r²SCAN+rVV10 gives monoclinic MgBe2Te3 (Cc, #9) a mass density of 4.57 g cm⁻³, a signed distance to the hull of all other phases (positive above) of 45 meV per atom and an atomization energy per atom of 3.46 eV/atom. r²SCAN+rVV10 predicts that the (331) surface of C15 YFe2 (Fd-3m) has an E_vac − EF of 3.23 eV. DFT (r2SCAN) predicts that hexagonal LiCr2B6 (P6/mmm, #191) has a largest atomic magnetic moment of 2.02 μ_B, a Js of 0.00 T, an absolute DOS spin polarization at EF of 0.00 % and a lowest energy among non-FM spin configurations, referenced to FM of -203 meV per magnetic atom. DFT (r2SCAN) predicts that bunsenite (NiO) has a largest atomic magnetic moment of 1.57 μ_B, a Js of 0.00 T and a lowest energy among non-FM spin configurations, referenced to FM of -168.3 meV per magnetic atom. Measurements on it find an ordered moment of 1.8 μB (rock salt, for Ni, approximate). hybrid DFT (HSE06) predicts that orthorhombic GdHO (Pnma, #62) has a theoretical band gap Eg of 3.85 eV. DFT (r2SCAN) gives a neutral Ag-site vacancy (V(Ag)) in monoclinic Ag2HgSe2 (C2/m, #12) a net moment change per monovacancy (ΔM_vac) of 0.00 μ_B. DFT (PBEsol) gives a monoclinic UCo3Si2(001) slab (C2/m, #12) a surface energy σ of 2.41 J/m^2. DFT (r2SCAN) gives tetragonal SrCu4P3 (P4/mmm, #123) an average volume per atom of 15.3 Å³ per atom. DFT (r2SCAN) gives tetragonal TaAu8 (I4/mmm, #139) a mass density of 18.44 g cm⁻³, a signed distance to the hull of all other phases (positive above) of 82 meV per atom, an atomization energy per atom of 3.88 eV/atom and a D(EF) of 0.46 per eV per atom. DFT (r2SCAN) gives tetragonal AgCu2TaSe4 (P-42m, #111) a bulk modulus K of 31 GPa. DFT (r2SCAN) predicts that hexagonal Y7Pt3 (P6_3mc, #186) has a shear modulus of 19 GPa and a Young's modulus of 53 GPa. DFT (r2SCAN) gives the (331) surface of Co7PdSi16 (Fm-3m) (no spin) a surface energy σ of 1.76 J/m^2. DFT (r2SCAN) predicts that a monoclinic Y2Si2O7(10-2) slab (P2_1/c, #14) has a surface energy σ of 0.96 J/m^2. DFT (r2SCAN) predicts that FeSi-type TcSi has a mass density of 7.84 g cm⁻³, a signed distance to the hull of all other phases (positive above) of -17 meV per atom, an atomization energy per atom of 5.99 eV/atom and a D(EF) of 0.68 per eV per atom. Experiment gives it a density of 7.848 g/cm³ (X-ray). RPBE gives the (130) surface of Ti3InO (Cmcm) an E_ads(H) from RPBE of -0.80 eV, a ΔE_OH* (RPBE) of -1.683 eV and a RPBE ΔΔE_ads (H − OH) of 0.88 eV. Slack's formula on r²SCAN+rVV10's elastic constants gives tetragonal Cu2CdSnTe4 (I-42m, #121) a lattice thermal conductivity estimated with the Slack equation at 300 K of 1.7 W m-1 K-1. r²SCAN, against HSE06's band edges gives interstitial Fe in wolframite-type MgMoO4 (P2/c) a donor depth below Ec of 0.52 eV and a distance of the deepest charge transition level from the closer band edge of 1.69 eV. DFT (r2SCAN) predicts that an orthorhombic HfZnAl(211) slab (Imma, #74) has a surface energy σ of 1.91 J/m^2. r²SCAN+rVV10 predicts that ScSb3Te6 (P21/m) has an average volume per atom of 32.4 Å³ per atom. r²SCAN+rVV10 gives BiAlTeCl4 (I-4) a formation energy from the elements of -1.36 eV/atom. G0W0 with spin-orbit coupling gives Pb4Bi2S7 (Cmcm) a theoretical band gap Eg of 0.53 eV. DFT (r2SCAN) predicts that β-Si3N4 (without spin polarization) has a theoretical lowest direct bandgap of 5.20 eV. Experimentally, Si3N4 (cubic spinel, Fd-3m) has a band gap of 4.8 eV (powder, soft X-ray absorption and emission spectroscopy). DFT (r2SCAN) predicts that full-Heusler ScCo2Ge has a largest atomic magnetic moment of 1.15 μ_B, a Js of 0.00 T, an absolute DOS spin polarization at EF of 0.00 % and a lowest energy among non-FM spin configurations, referenced to FM of -31 meV per magnetic atom. r²SCANh gives monoclinic Ag16Be7Ge8VS32 (C2, #5) a magnetic moment per atom of 0.05 μB/atom. DFT (r2SCAN) gives a Heusler Co2NbGa(110) slab (remark: on (110), with the saddle 0.37 eV below the gas) a dissociative adsorption barrier of gas-phase H2 (r2SCAN) of 0 eV. hybrid DFT (HSE06) gives tetragonal Zn15Be16SnTe32 (I-4m2, #119) a magnetic moment per atom of 0.00 μB/atom. r²SCAN+rVV10 gives BaSi2O5 (Pnma) an average volume per atom of 14.8 Å³ per atom. Experimentally, it has a volume of 15.05 Å³/atom (diffraction). DFT (r2SCAN) predicts that TaMo (Pm-3m) has a formation energy from the elements of -0.20 eV/atom. hybrid DFT (HSE06) gives tetragonal ordered Cd0.8Zn0.2Se (I-4, #82) a theoretical lowest direct bandgap of 1.60 eV, a theoretical Eg (with SOC) of 1.46 eV, a mass density of 5.45 g cm⁻³ and a signed distance to the hull of all other phases (positive above) of 4 meV per atom. DFT (r2SCAN) gives Pb7In16TiO40 (Fmm2) a mass density of 6.99 g cm⁻³, a signed distance to the hull of all other phases (positive above) of 48 meV per atom and an atomization energy per atom of 4.31 eV/atom. r²SCAN+rVV10 gives HgZnSn2Sb4 (I-4) a formation energy from the elements of -0.02 eV/atom. DFT (r2SCAN) predicts that a neutral Pd-site vacancy (V(Pd)) in orthorhombic GdPdIn (Pnma, #62) (Pd-rich growth conditions) has a formation enthalpy of 2.09 eV.